Relaxed structures from a DFT study of Cu on Li's site in LiNbO3 (R3c)

They can include metastable forms and reference structures, such as a clean host or a free molecule. Learned potentials proposed many of the starting structures, and made any amorphous part.

A periodic cell (CuLi15Nb16O48, charge +1, net moment 1 μB), relaxed in HSE06 with forces of up to 0.27 eV/Å left:
80
Lattice="-5.1376 -8.8986 0 -10.2753 0 0 -5.1376 -2.9662 -9.2559" pbc="T T T"
Cu -5.122 -2.949 -9.167
Nb -17.915 -10.368 -8.587
Nb -12.879 -10.339 -8.568
Nb -15.393 -5.978 -8.522
Nb -10.274 -5.932 -8.544
O -9.371 -10.67 -7.77
O -6.653 -2.805 -7.762
O -14.472 -10.594 -7.67
O -17.361 -8.886 -7.654
O -12.2 -8.871 -7.664
O -14.411 -7.288 -7.661
O -9.274 -7.242 -7.673
O -11.911 -6.161 -7.671
O -6.775 -6.171 -7.681
O -9.647 -4.406 -7.674
O -11.842 -2.793 -7.675
O -14.751 -4.502 -7.582
Li -10.264 -8.912 -6.992
Li -12.818 -4.463 -6.96
Li -7.699 -4.446 -7.009
Li -15.411 -8.912 -6.907
Nb -12.835 -7.408 -6.214
Nb -7.717 -7.403 -6.223
Nb -10.273 -2.971 -6.228
Nb -5.125 -2.97 -6.21
O -16.039 -10.343 -5.367
O -10.908 -10.348 -5.364
O -13.845 -8.723 -5.354
O -8.719 -8.727 -5.364
O -16.359 -7.628 -5.355
O -8.353 -5.888 -5.353
O -11.281 -4.275 -5.351
O -6.147 -4.268 -5.359
O -8.636 -3.175 -5.36
O -11.209 -7.628 -5.334
O -13.465 -5.89 -5.348
O -13.769 -3.147 -5.336
Li -12.853 -10.372 -4.658
Li -17.963 -10.35 -4.651
Li -15.406 -5.935 -4.668
Li -10.282 -5.929 -4.664
Nb -15.405 -8.892 -3.92
Nb -10.274 -8.889 -3.91
Nb -12.831 -4.433 -3.911
Nb -7.713 -4.449 -3.932
O -6.768 -9.114 -3.052
O -6.709 -5.74 -3.058
O -4.206 -4.643 -3.055
O -11.907 -9.12 -3.032
O -14.781 -7.365 -3.05
O -9.642 -7.377 -3.027
O -11.849 -5.757 -3.03
O -9.351 -4.673 -3.034
O -12.192 -2.928 -3.013
O -7.084 -2.928 -3.036
O -9.277 -1.312 -3.049
O -4.127 -1.3 -3.028
Li -12.857 -7.416 -2.377
Li -7.684 -7.41 -2.353
Li -10.259 -2.957 -2.345
Li -5.136 -2.954 -2.336
Nb -10.284 -5.909 -1.627
Nb -5.121 -5.894 -1.634
Nb -7.707 -1.517 -1.625
Nb -2.572 -1.461 -1.611
O -6.18 -7.182 -0.776
O -13.57 -8.893 -0.735
O -8.341 -8.847 -0.741
O -11.308 -7.256 -0.74
O -13.791 -6.143 -0.725
O -8.668 -6.138 -0.704
O -10.92 -4.404 -0.736
O -5.756 -4.378 -0.746
O -8.716 -2.805 -0.727
O -3.552 -2.768 -0.721
O -6.09 -1.685 -0.721
O -11.168 -1.593 -0.695
Li -7.675 -4.44 -0.024
Li -2.586 -4.427 -0.021
Li -5.124 -0.021 -0.036

A periodic cell (CuLi15Nb16O48), relaxed in HSE06:
80
Lattice="-5.1376 -8.8986 0 -10.2753 0 0 -5.1376 -2.9662 -9.2559" pbc="T T T"
Nb -17.992 -10.37 -8.524
Nb -12.837 -10.392 -8.524
Nb -15.396 -5.921 -8.523
Nb -10.269 -5.928 -8.533
O -14.485 -10.597 -7.661
O -17.336 -8.855 -7.655
O -12.204 -8.867 -7.657
O -14.41 -7.253 -7.659
O -9.273 -7.24 -7.657
O -11.908 -6.153 -7.661
O -6.768 -6.144 -7.662
O -9.639 -4.413 -7.652
O -11.846 -2.791 -7.66
O -9.316 -10.568 -7.603
O -14.759 -4.447 -7.598
O -6.74 -2.789 -7.602
Li -15.405 -8.9 -6.961
Li -12.834 -4.446 -6.952
Li -10.272 -8.893 -6.947
Li -7.704 -4.457 -6.942
Nb -12.846 -7.416 -6.229
Nb -7.698 -7.41 -6.228
Nb -10.279 -2.955 -6.229
Nb -5.138 -2.961 -6.234
O -16.053 -10.338 -5.353
O -13.849 -8.731 -5.354
O -8.337 -5.886 -5.352
O -11.285 -4.276 -5.351
O -10.901 -10.341 -5.339
O -8.701 -8.716 -5.344
O -16.345 -7.62 -5.341
O -11.211 -7.629 -5.34
O -13.478 -5.905 -5.344
O -6.146 -4.267 -5.339
O -13.787 -3.183 -5.329
O -8.656 -3.172 -5.334
Li -17.986 -10.38 -4.664
Li -12.833 -10.377 -4.659
Li -15.413 -5.913 -4.662
Li -10.271 -5.926 -4.632
Nb -15.407 -8.894 -3.919
Nb -10.275 -8.889 -3.92
Nb -12.831 -4.446 -3.922
Nb -7.707 -4.449 -3.919
O -11.903 -9.119 -3.043
O -6.772 -9.113 -3.041
O -14.77 -7.381 -3.032
O -9.638 -7.381 -3.032
O -11.845 -5.758 -3.035
O -6.704 -5.75 -3.04
O -9.339 -4.668 -3.038
O -4.206 -4.668 -3.034
O -12.214 -2.934 -3.037
O -7.067 -2.924 -3.026
O -9.277 -1.312 -3.036
O -4.135 -1.313 -3.029
Li -12.819 -7.423 -2.334
Li -7.705 -7.396 -2.329
Li -10.284 -2.976 -2.312
Li -5.13 -2.967 -2.348
Nb -10.275 -5.929 -1.586
Nb -5.119 -5.892 -1.617
Nb -7.686 -1.508 -1.613
Nb -2.605 -1.48 -1.618
O -8.343 -8.867 -0.712
O -13.42 -8.844 -0.744
O -11.278 -7.237 -0.716
O -6.188 -7.192 -0.749
O -13.787 -6.132 -0.7
O -8.651 -6.144 -0.703
O -10.907 -4.415 -0.714
O -5.773 -4.398 -0.725
O -8.702 -2.792 -0.714
O -3.581 -2.796 -0.724
O -11.229 -1.76 -0.739
O -6.068 -1.692 -0.71
Cu -15.425 -8.897 -0.622
Li -10.292 -8.884 -0.01
Li -7.699 -4.46 -0.01
Li -12.829 -4.433 -0.017

A periodic cell (CuLi15Nb16O48, charge -2), relaxed in HSE06 with forces of up to 0.10 eV/Å left:
80
Lattice="-5.1376 -8.8986 0 -10.2753 0 0 -5.1376 -2.9662 -9.2559" pbc="T T T"
Li -12.799 -7.458 -9.25
Li -10.245 -2.967 -9.252
Nb -12.807 -10.464 -8.598
Nb -10.242 -5.995 -8.613
Nb -18.006 -10.368 -8.509
Nb -15.4 -5.911 -8.507
O -14.5 -10.605 -7.645
O -9.333 -10.554 -7.59
O -17.329 -8.857 -7.636
O -12.269 -8.89 -7.577
O -14.439 -7.253 -7.642
O -9.259 -7.268 -7.639
O -11.923 -6.159 -7.638
O -6.776 -6.137 -7.648
O -14.751 -4.446 -7.578
O -9.709 -4.434 -7.574
O -11.883 -2.79 -7.64
O -6.737 -2.822 -7.57
Li -15.385 -8.929 -6.961
Li -7.74 -4.474 -6.95
Li -10.305 -8.907 -6.945
Li -12.808 -4.48 -6.928
Nb -12.778 -7.417 -6.309
Nb -10.21 -2.961 -6.309
Nb -7.713 -7.417 -6.212
Nb -5.151 -2.966 -6.214
O -16.049 -10.314 -5.336
O -10.916 -10.339 -5.322
O -8.69 -8.731 -5.315
O -13.856 -8.65 -5.265
O -16.361 -7.595 -5.327
O -11.176 -7.63 -5.33
O -13.472 -5.878 -5.331
O -8.351 -5.886 -5.337
O -6.132 -4.283 -5.306
O -11.293 -4.2 -5.266
O -13.801 -3.157 -5.314
O -8.624 -3.173 -5.32
Li -12.837 -10.352 -4.664
Li -15.371 -5.94 -4.648
Li -10.272 -5.907 -4.631
Li -12.805 -1.511 -4.644
Nb -15.383 -8.96 -4.001
Nb -12.801 -4.51 -4
Nb -10.279 -8.877 -3.902
Nb -7.714 -4.443 -3.9
O -11.912 -9.106 -3.029
O -6.787 -9.117 -3.014
O -14.84 -7.396 -2.954
O -9.626 -7.377 -3.01
O -11.833 -5.788 -3.015
O -6.738 -5.75 -3.018
O -9.35 -4.655 -3.022
O -4.222 -4.666 -3.019
O -12.284 -2.952 -2.959
O -7.057 -2.924 -3.004
O -9.266 -1.336 -3.016
O -4.167 -1.308 -3.009
Li -12.849 -7.439 -2.329
Li -7.68 -7.42 -2.3
Li -10.325 -2.991 -2.333
Li -5.107 -2.993 -2.319
Nb -5.049 -5.898 -1.696
Nb -2.536 -1.481 -1.698
Nb -10.29 -5.933 -1.567
Nb -7.698 -1.512 -1.598
O -13.444 -8.839 -0.736
O -8.342 -8.84 -0.693
O -11.268 -7.251 -0.687
O -6.205 -7.113 -0.666
O -13.754 -6.133 -0.689
O -8.671 -6.119 -0.685
O -10.923 -4.411 -0.702
O -5.768 -4.375 -0.708
O -8.691 -2.8 -0.681
O -11.19 -1.757 -0.724
O -6.084 -1.665 -0.696
Cu -15.466 -8.837 -0.635
O -3.587 -2.715 -0.632
Li -2.55 -4.413 -0.006

A periodic cell (CuLi15Nb16O48, charge -1, net moment 1 μB), relaxed in HSE06:
80
Lattice="-5.1376 -8.8986 0 -10.2753 0 0 -5.1376 -2.9662 -9.2559" pbc="T T T"
Nb -12.815 -10.434 -8.571
Nb -10.261 -5.97 -8.583
Nb -18 -10.371 -8.525
Nb -15.396 -5.915 -8.524
O -14.491 -10.591 -7.653
O -17.335 -8.858 -7.655
O -14.422 -7.251 -7.659
O -9.268 -7.257 -7.653
O -6.771 -6.143 -7.665
O -11.865 -2.79 -7.659
O -9.326 -10.563 -7.602
O -12.241 -8.88 -7.616
O -11.914 -6.143 -7.643
O -14.756 -4.447 -7.591
O -9.682 -4.427 -7.614
O -6.741 -2.809 -7.585
Li -15.395 -8.908 -6.976
Li -10.289 -8.904 -6.953
Li -7.724 -4.471 -6.958
Li -12.819 -4.457 -6.949
Nb -12.807 -7.416 -6.277
Nb -10.235 -2.956 -6.285
Nb -7.706 -7.414 -6.229
Nb -5.146 -2.965 -6.229
O -8.343 -5.887 -5.353
O -16.051 -10.331 -5.342
O -10.907 -10.341 -5.334
O -13.85 -8.681 -5.308
O -8.694 -8.725 -5.337
O -16.353 -7.611 -5.348
O -11.191 -7.628 -5.341
O -13.475 -5.895 -5.334
O -6.136 -4.279 -5.327
O -11.289 -4.223 -5.307
O -13.794 -3.171 -5.331
O -8.637 -3.171 -5.334
Li -12.833 -10.36 -4.665
Li -15.395 -5.937 -4.667
Li -12.828 -1.5 -4.662
Li -10.269 -5.911 -4.642
Nb -15.396 -8.935 -3.972
Nb -12.815 -4.48 -3.974
Nb -10.274 -8.885 -3.917
Nb -7.708 -4.444 -3.918
O -11.906 -9.111 -3.041
O -6.776 -9.105 -3.024
O -14.817 -7.394 -2.995
O -9.63 -7.379 -3.029
O -11.84 -5.772 -3.033
O -6.722 -5.749 -3.038
O -9.343 -4.66 -3.038
O -4.213 -4.657 -3.02
O -12.257 -2.939 -2.997
O -7.062 -2.924 -3.022
O -9.272 -1.327 -3.035
O -4.15 -1.309 -3.023
Li -12.834 -7.43 -2.34
Li -7.689 -7.4 -2.321
Li -10.304 -2.992 -2.338
Li -5.119 -2.972 -2.342
Nb -5.073 -5.889 -1.674
Nb -2.563 -1.483 -1.663
Nb -10.285 -5.932 -1.584
Nb -7.692 -1.509 -1.611
O -8.341 -8.859 -0.7
Cu -15.462 -8.847 -0.66
O -13.439 -8.847 -0.744
O -11.277 -7.249 -0.713
O -6.207 -7.135 -0.701
O -13.768 -6.135 -0.704
O -8.668 -6.132 -0.7
O -10.916 -4.413 -0.715
O -5.768 -4.385 -0.708
O -8.694 -2.801 -0.705
O -3.578 -2.744 -0.675
O -11.203 -1.752 -0.737
O -6.077 -1.677 -0.714
Li -10.265 -8.894 -0.017
Li -7.684 -4.483 -0.015
Li -12.824 -4.42 -0.014

A periodic cell (CuLi15Nb16O48, charge +2, net moment 2 μB), relaxed in DD-RSH-CAM with forces of up to 0.11 eV/Å left:
80
Lattice="-5.1376 -8.8986 0 -10.2753 0 0 -5.1376 -2.9662 -9.2559" pbc="T T T"
Cu -5.135 -2.963 -9.059
Nb -17.889 -10.365 -8.58
Nb -12.894 -10.31 -8.578
Nb -15.444 -6.01 -8.576
Nb -10.273 -5.928 -8.537
O -9.378 -10.673 -7.776
O -14.822 -4.337 -7.774
O -6.619 -2.788 -7.772
O -12.235 -8.854 -7.672
O -9.257 -7.214 -7.665
O -11.896 -6.175 -7.668
O -6.764 -6.17 -7.675
O -9.67 -4.407 -7.665
O -11.826 -2.771 -7.67
O -14.43 -10.619 -7.649
O -17.39 -8.888 -7.644
O -14.416 -7.188 -7.644
Li -10.273 -8.895 -7.015
Li -12.836 -4.449 -7.007
Li -7.71 -4.449 -7.012
Li -15.408 -8.9 -6.88
Nb -12.83 -7.392 -6.205
Nb -7.73 -7.411 -6.206
Nb -10.265 -2.985 -6.206
Nb -5.137 -2.963 -6.163
O -16.009 -10.349 -5.364
O -13.858 -8.689 -5.365
O -8.738 -8.709 -5.35
O -16.374 -7.654 -5.357
O -10.907 -10.347 -5.343
O -11.225 -7.638 -5.32
O -13.45 -5.873 -5.349
O -8.321 -5.895 -5.327
O -11.282 -4.259 -5.327
O -6.13 -4.272 -5.337
O -13.784 -3.172 -5.337
O -8.641 -3.211 -5.344
Li -12.878 -10.373 -4.662
Li -17.956 -10.347 -4.666
Li -15.389 -5.965 -4.664
Li -10.272 -5.928 -4.688
Nb -15.41 -8.894 -3.921
Nb -10.294 -8.889 -3.899
Nb -7.697 -4.468 -3.902
Nb -12.826 -4.431 -3.9
O -6.768 -9.134 -3.062
O -14.797 -7.369 -3.058
O -9.26 -1.295 -3.058
O -11.902 -9.122 -3.011
O -9.674 -7.374 -3.011
O -11.825 -5.728 -3.01
O -6.706 -5.746 -3.001
O -9.327 -4.696 -3.015
O -4.178 -4.691 -3.02
O -12.218 -2.93 -3.006
O -7.107 -2.936 -3.019
O -4.127 -1.273 -3.016
Li -12.869 -7.417 -2.39
Li -7.694 -7.443 -2.392
Li -10.256 -2.946 -2.405
Li -5.136 -2.962 -2.324
Nb -10.274 -5.927 -1.647
Nb -5.093 -5.924 -1.615
Nb -7.726 -1.522 -1.616
Nb -2.593 -1.444 -1.615
O -13.623 -8.904 -0.691
O -8.331 -8.835 -0.746
O -6.025 -7.344 -0.689
O -11.303 -7.234 -0.73
O -13.767 -6.159 -0.736
O -8.638 -6.168 -0.723
O -10.888 -4.391 -0.729
O -5.731 -4.44 -0.716
O -8.73 -2.795 -0.743
O -3.565 -2.741 -0.718
O -6.121 -1.713 -0.712
O -11.179 -1.544 -0.684
Li -7.664 -4.417 -0.025
Li -2.618 -4.43 -0.029
Li -5.123 -0.046 -0.032

A periodic cell (CuLi15Nb16O48, charge +1, net moment 1 μB), relaxed in DD-RSH-CAM with forces of up to 0.13 eV/Å left:
80
Lattice="-5.1376 -8.8986 0 -10.2753 0 0 -5.1376 -2.9662 -9.2559" pbc="T T T"
Cu -5.119 -2.956 -9.186
Nb -17.912 -10.367 -8.579
Nb -12.877 -10.337 -8.566
Nb -15.396 -5.982 -8.529
Nb -10.276 -5.931 -8.544
O -9.355 -10.688 -7.766
O -6.642 -2.783 -7.764
O -14.456 -10.612 -7.663
O -17.382 -8.885 -7.652
O -12.22 -8.872 -7.662
O -14.407 -7.262 -7.659
O -9.266 -7.219 -7.67
O -11.898 -6.175 -7.669
O -6.76 -6.186 -7.68
O -9.668 -4.409 -7.67
O -11.833 -2.775 -7.674
O -14.779 -4.48 -7.613
Li -10.264 -8.909 -6.995
Li -12.829 -4.462 -6.971
Li -7.699 -4.444 -7.014
Li -15.408 -8.909 -6.912
Nb -12.833 -7.407 -6.216
Nb -7.718 -7.405 -6.222
Nb -10.279 -2.971 -6.227
Nb -5.126 -2.964 -6.2
O -16.02 -10.343 -5.367
O -10.889 -10.347 -5.361
O -13.852 -8.702 -5.352
O -8.725 -8.705 -5.358
O -16.37 -7.644 -5.355
O -6.156 -4.247 -5.357
O -8.656 -3.193 -5.353
O -11.223 -7.642 -5.33
O -13.448 -5.894 -5.349
O -8.33 -5.892 -5.348
O -11.291 -4.258 -5.35
O -13.786 -3.167 -5.334
Li -17.965 -10.351 -4.659
Li -12.855 -10.372 -4.663
Li -15.407 -5.934 -4.673
Li -10.28 -5.929 -4.669
Nb -15.406 -8.893 -3.919
Nb -10.272 -8.89 -3.909
Nb -12.83 -4.431 -3.913
Nb -7.713 -4.449 -3.928
O -6.756 -9.13 -3.051
O -6.699 -5.721 -3.054
O -11.892 -9.136 -3.031
O -14.799 -7.372 -3.047
O -9.662 -7.381 -3.024
O -11.841 -5.737 -3.029
O -9.335 -4.692 -3.029
O -4.189 -4.666 -3.048
O -12.214 -2.934 -3.013
O -7.107 -2.929 -3.033
O -9.27 -1.294 -3.048
O -4.119 -1.282 -3.026
Li -12.855 -7.417 -2.383
Li -7.679 -7.411 -2.355
Li -10.261 -2.957 -2.354
Li -5.134 -2.957 -2.343
Nb -10.283 -5.913 -1.627
Nb -5.12 -5.897 -1.631
Nb -7.709 -1.517 -1.623
Nb -2.574 -1.459 -1.612
O -6.171 -7.185 -0.768
O -13.553 -8.895 -0.735
O -8.324 -8.852 -0.738
O -11.315 -7.232 -0.737
O -13.803 -6.158 -0.724
O -8.679 -6.158 -0.703
O -10.899 -4.409 -0.733
O -5.735 -4.385 -0.743
O -8.723 -2.79 -0.728
O -3.558 -2.748 -0.718
O -6.104 -1.701 -0.72
O -11.182 -1.609 -0.697
Li -7.675 -4.44 -0.029
Li -2.586 -4.424 -0.026
Li -5.126 -0.023 -0.041

A periodic cell (CuLi15Nb16O48), relaxed in DD-RSH-CAM with forces of up to 0.11 eV/Å left:
80
Lattice="-5.1376 -8.8986 0 -10.2753 0 0 -5.1376 -2.9662 -9.2559" pbc="T T T"
Nb -17.99 -10.372 -8.525
Nb -12.837 -10.389 -8.526
Nb -15.4 -5.921 -8.525
Nb -10.27 -5.928 -8.531
O -14.471 -10.613 -7.659
O -17.357 -8.86 -7.654
O -12.225 -8.869 -7.655
O -14.404 -7.231 -7.658
O -9.267 -7.221 -7.655
O -11.895 -6.168 -7.659
O -6.756 -6.16 -7.66
O -9.66 -4.418 -7.65
O -11.838 -2.773 -7.658
O -9.301 -10.585 -7.602
O -14.783 -4.451 -7.599
O -6.732 -2.766 -7.601
Li -15.405 -8.9 -6.97
Li -10.271 -8.896 -6.955
Li -7.703 -4.454 -6.95
Li -12.838 -4.445 -6.961
Nb -12.847 -7.416 -6.23
Nb -7.698 -7.411 -6.229
Nb -10.278 -2.955 -6.23
Nb -5.137 -2.961 -6.232
O -16.032 -10.343 -5.351
O -13.855 -8.711 -5.351
O -8.315 -5.89 -5.351
O -10.88 -10.345 -5.337
O -8.707 -8.697 -5.343
O -16.359 -7.637 -5.339
O -11.225 -7.647 -5.34
O -13.459 -5.91 -5.343
O -11.293 -4.255 -5.35
O -6.152 -4.247 -5.338
O -13.8 -3.199 -5.328
O -8.669 -3.186 -5.333
Li -17.985 -10.38 -4.669
Li -12.834 -10.376 -4.665
Li -15.414 -5.914 -4.668
Li -10.271 -5.925 -4.641
Nb -15.408 -8.894 -3.921
Nb -10.272 -8.89 -3.921
Nb -12.834 -4.448 -3.923
Nb -7.707 -4.447 -3.92
O -11.886 -9.133 -3.043
O -6.75 -9.131 -3.027
O -14.797 -7.392 -3.019
O -9.657 -7.385 -3.033
O -11.839 -5.739 -3.035
O -6.699 -5.728 -3.04
O -9.325 -4.681 -3.037
O -4.194 -4.686 -3.031
O -12.237 -2.941 -3.037
O -7.089 -2.927 -3.025
O -9.272 -1.283 -3.024
O -4.126 -1.293 -3.027
Li -5.13 -2.967 -2.359
Li -12.819 -7.424 -2.34
Li -7.704 -7.395 -2.335
Li -10.286 -2.975 -2.318
Nb -10.275 -5.929 -1.588
Nb -5.126 -5.888 -1.614
Nb -7.678 -1.505 -1.612
Nb -2.608 -1.489 -1.615
O -8.315 -8.876 -0.709
O -13.383 -8.849 -0.744
O -11.283 -7.216 -0.714
O -6.199 -7.161 -0.748
O -13.808 -6.152 -0.698
O -8.666 -6.159 -0.702
O -10.886 -4.42 -0.713
O -5.756 -4.397 -0.723
O -8.708 -2.764 -0.711
O -3.591 -2.782 -0.723
O -11.252 -1.784 -0.739
O -6.076 -1.708 -0.71
Cu -15.421 -8.896 -0.598
Li -10.289 -8.883 -0.018
Li -7.703 -4.458 -0.017
Li -12.829 -4.437 -0.024

A periodic cell (CuLi15Nb16O48, charge -2), relaxed in DD-RSH-CAM with forces of up to 0.13 eV/Å left:
80
Lattice="-5.1376 -8.8986 0 -10.2753 0 0 -5.1376 -2.9662 -9.2559" pbc="T T T"
Li -12.796 -7.459 -9.253
Nb -12.811 -10.458 -8.602
Nb -10.24 -5.992 -8.608
Nb -18.003 -10.368 -8.51
Nb -15.405 -5.912 -8.51
O -14.495 -10.624 -7.641
O -9.319 -10.571 -7.599
O -17.35 -8.86 -7.637
O -12.297 -8.891 -7.569
O -14.433 -7.232 -7.642
O -9.251 -7.247 -7.634
O -11.913 -6.179 -7.633
O -6.76 -6.153 -7.646
O -14.775 -4.448 -7.587
O -9.73 -4.434 -7.569
O -11.876 -2.768 -7.634
O -6.726 -2.796 -7.58
Li -15.385 -8.931 -6.964
Li -10.305 -8.909 -6.956
Li -7.738 -4.469 -6.964
Li -12.809 -4.484 -6.934
Nb -12.779 -7.418 -6.306
Nb -10.212 -2.965 -6.308
Nb -7.711 -7.413 -6.209
Nb -5.153 -2.965 -6.218
O -16.025 -10.316 -5.327
O -10.892 -10.343 -5.33
O -8.695 -8.711 -5.317
O -13.865 -8.629 -5.257
O -16.377 -7.61 -5.318
O -11.191 -7.646 -5.327
O -13.455 -5.876 -5.33
O -8.33 -5.891 -5.337
O -6.141 -4.258 -5.312
O -11.305 -4.18 -5.261
O -13.818 -3.175 -5.318
O -8.637 -3.186 -5.32
Li -12.832 -10.352 -4.675
Li -15.37 -5.936 -4.655
Li -12.802 -1.515 -4.652
Li -10.272 -5.908 -4.637
Nb -15.381 -8.957 -3.994
Nb -12.802 -4.511 -4.003
Nb -10.277 -8.878 -3.904
Nb -7.717 -4.441 -3.904
O -11.895 -9.125 -3.035
O -6.772 -9.14 -3
O -9.645 -7.383 -3.011
O -11.827 -5.77 -3.014
O -6.732 -5.725 -3.02
O -9.336 -4.667 -3.026
O -4.213 -4.688 -3.019
O -12.312 -2.956 -2.959
O -7.078 -2.929 -3.007
O -9.258 -1.311 -3.004
O -4.16 -1.289 -3.009
O -14.866 -7.403 -2.936
Li -12.848 -7.443 -2.334
Li -7.675 -7.423 -2.302
Li -10.33 -2.988 -2.339
Li -5.106 -2.998 -2.325
Nb -5.056 -5.902 -1.696
Nb -2.538 -1.486 -1.695
Nb -10.29 -5.931 -1.57
Nb -7.693 -1.511 -1.599
O -13.403 -8.84 -0.741
O -8.319 -8.842 -0.687
O -11.272 -7.227 -0.686
O -6.221 -7.085 -0.661
O -13.774 -6.152 -0.684
O -8.686 -6.134 -0.685
O -10.901 -4.417 -0.703
O -5.746 -4.373 -0.702
O -8.696 -2.772 -0.68
O -11.211 -1.785 -0.725
O -6.094 -1.684 -0.695
Cu -15.451 -8.841 -0.609
O -3.598 -2.701 -0.628
Li -12.824 -4.414 -0.011
Li -5.104 -0.001 0.001

A periodic cell (CuLi15Nb16O48, charge -1, net moment 1 μB), relaxed in DD-RSH-CAM with forces of up to 0.16 eV/Å left:
80
Lattice="-5.1376 -8.8986 0 -10.2753 0 0 -5.1376 -2.9662 -9.2559" pbc="T T T"
Nb -12.814 -10.431 -8.577
Nb -10.262 -5.976 -8.582
Nb -17.996 -10.371 -8.524
Nb -15.399 -5.917 -8.524
O -14.482 -10.61 -7.654
O -17.354 -8.857 -7.655
O -14.416 -7.231 -7.656
O -9.257 -7.237 -7.652
O -6.758 -6.16 -7.66
O -11.857 -2.768 -7.653
O -9.311 -10.579 -7.607
O -12.268 -8.882 -7.611
O -11.904 -6.161 -7.641
O -14.78 -4.449 -7.6
O -9.706 -4.429 -7.611
O -6.729 -2.785 -7.595
Li -15.393 -8.91 -6.982
Li -10.29 -8.906 -6.963
Li -12.821 -4.459 -6.956
Li -7.724 -4.466 -6.968
Nb -12.805 -7.415 -6.277
Nb -10.233 -2.958 -6.285
Nb -7.707 -7.413 -6.226
Nb -5.146 -2.964 -6.235
O -8.321 -5.889 -5.352
O -16.028 -10.332 -5.338
O -10.885 -10.344 -5.337
O -13.861 -8.657 -5.299
O -8.703 -8.707 -5.339
O -16.368 -7.627 -5.339
O -11.205 -7.648 -5.343
O -13.457 -5.895 -5.335
O -6.147 -4.255 -5.33
O -11.299 -4.2 -5.306
O -13.811 -3.19 -5.331
O -8.647 -3.187 -5.337
Li -12.832 -10.358 -4.671
Li -15.396 -5.936 -4.672
Li -12.826 -1.504 -4.668
Li -10.269 -5.911 -4.649
Nb -15.396 -8.938 -3.965
Nb -12.813 -4.487 -3.98
Nb -10.273 -8.881 -3.919
Nb -7.712 -4.444 -3.918
O -11.891 -9.129 -3.044
O -6.76 -9.127 -3.012
O -14.846 -7.403 -2.978
O -9.651 -7.38 -3.028
O -11.83 -5.755 -3.033
O -6.715 -5.726 -3.036
O -9.333 -4.674 -3.039
O -4.201 -4.678 -3.024
O -12.286 -2.945 -2.996
O -7.082 -2.926 -3.026
O -9.261 -1.301 -3.023
O -4.144 -1.289 -3.025
Li -5.117 -2.976 -2.35
Li -12.833 -7.433 -2.343
Li -7.684 -7.401 -2.322
Li -10.31 -2.989 -2.341
Nb -5.074 -5.887 -1.676
Nb -2.563 -1.489 -1.664
Nb -10.284 -5.93 -1.585
Nb -7.686 -1.509 -1.611
O -8.316 -8.863 -0.698
O -13.394 -8.845 -0.745
O -11.281 -7.223 -0.71
O -6.223 -7.104 -0.697
O -13.787 -6.158 -0.7
O -8.682 -6.146 -0.7
O -10.894 -4.417 -0.714
O -5.75 -4.383 -0.705
O -8.703 -2.772 -0.701
O -3.591 -2.73 -0.674
O -11.224 -1.783 -0.736
O -6.084 -1.698 -0.712
Cu -15.446 -8.849 -0.625
Li -10.263 -8.894 -0.022
Li -7.686 -4.483 -0.02
Li -12.821 -4.423 -0.018

A periodic cell (CuLi15Nb16O48, charge +4), relaxed in HSE06 with forces of up to 0.13 eV/Å left:
80
Lattice="-5.1376 -8.8986 0 -10.2753 0 0 -5.1376 -2.9662 -9.2559" pbc="T T T"
Li -7.795 -7.401 -9.241
Cu -5.121 -2.953 -9.107
Nb -17.697 -10.34 -8.702
Nb -13.039 -10.194 -8.708
Nb -15.473 -6.022 -8.597
Nb -10.275 -5.946 -8.541
O -9.328 -10.768 -7.761
O -14.497 -10.591 -7.691
O -17.356 -8.87 -7.669
O -12.208 -8.919 -7.65
O -14.419 -7.174 -7.65
O -9.254 -7.236 -7.661
O -11.915 -6.202 -7.68
O -6.773 -6.127 -7.659
O -9.678 -4.405 -7.67
O -14.816 -4.259 -7.737
O -11.847 -2.799 -7.667
O -6.646 -2.733 -7.694
Li -12.756 -4.474 -7.022
Li -7.875 -4.595 -6.858
Li -15.417 -8.897 -6.801
Li -10.376 -8.7 -6.833
Nb -12.862 -7.386 -6.2
Nb -7.72 -7.439 -6.208
Nb -10.268 -2.982 -6.202
Nb -5.099 -3.042 -6.075
O -10.912 -10.381 -5.388
O -16.025 -10.345 -5.359
O -13.872 -8.709 -5.372
O -8.747 -8.743 -5.362
O -16.36 -7.66 -5.359
O -8.618 -3.218 -5.368
O -11.212 -7.654 -5.344
O -13.467 -5.871 -5.339
O -8.33 -5.897 -5.342
O -6.098 -4.356 -5.283
O -11.28 -4.28 -5.323
O -13.735 -3.143 -5.27
Li -10.267 -5.946 -4.803
Li -12.897 -10.383 -4.688
Li -17.937 -10.304 -4.655
Li -15.366 -6.03 -4.618
Nb -15.409 -8.908 -3.916
Nb -10.289 -8.878 -3.893
Nb -7.664 -4.476 -3.91
Nb -12.829 -4.402 -3.893
O -6.786 -9.141 -3.066
O -14.799 -7.36 -3.062
O -9.253 -1.311 -3.055
O -11.916 -9.115 -3.025
O -9.635 -7.37 -3.029
O -11.842 -5.784 -2.999
O -6.731 -5.77 -2.976
O -9.367 -4.659 -3.031
O -4.168 -4.683 -3.006
O -12.173 -2.943 -2.958
O -7.085 -2.946 -3.021
O -4.13 -1.294 -3.007
Li -7.688 -7.465 -2.51
Li -12.902 -7.431 -2.515
Li -10.232 -2.894 -2.437
Li -5.131 -2.971 -2.279
Nb -10.305 -5.83 -1.775
Nb -5.092 -5.933 -1.601
Nb -7.711 -1.528 -1.635
Nb -2.615 -1.452 -1.629
O -11.199 -7.28 -0.753
O -13.613 -8.875 -0.686
O -8.325 -8.822 -0.728
O -6.042 -7.347 -0.687
O -13.758 -6.181 -0.697
O -8.636 -6.053 -0.747
O -10.93 -4.377 -0.72
O -5.743 -4.432 -0.722
O -8.742 -2.773 -0.737
O -3.561 -2.756 -0.713
O -6.106 -1.714 -0.719
O -11.174 -1.508 -0.65
Li -7.66 -4.318 -0.023
Li -5.065 -0.119 -0.003
